Calculated properties

Compound; Space group; Case; Theory; E_vac − EF [eV]; experiment
ZrTiTe4; -; sheet; LDA; 5.2; -
ZrVWC2; #160; (11-20) facet, 9.3 Å thick film; LDA; 3.8; -
ZrN; #194; (10-10) facet, 11.0 Å thick film; PBE; 4.1; ZrN (Fm-3m): work function 3.9 eV
2H-TaS2; P63/mmc; sheet, 5 layers; r2SCAN+D3(BJ)-ATM; 6.1; TaS2 (P63/mmc): work function 5.6 eV